[r2SCANh] monoclinic GaTe (C2/m): ε_s = 9.3; vs expt.: static permittivity 9.7 (along c)
[HSE06+D3] orthorhombic K₂O₂ (potassium peroxide) (Cmce): a-axis lattice constant = 6.630 Å, unit cell dimension b = 6.858 Å, cell length c = 6.344 Å; vs expt.: a = 6.736, b = 7.001, c = 6.479 Å (diffraction, on the paper's own axes)
[HSEsol] alpha-dibismuth trimolybdenum dodecaoxide: volume per atom = 13.8 A^3/atom; vs expt.: volume 13.99 Å³/atom (diffraction)
[SCAN] monoclinic K₂WO₄ (potassium tungstate) (C2/m): a-axis lattice constant = 12.299 Å, unit cell dimension b = 6.048 Å, cell length c = 7.505 Å, crystallographic angle β = 115.83 deg; vs expt.: a = 12.39, b = 6.105, c = 7.56 Å (crystal structure determination, on the paper's own axes)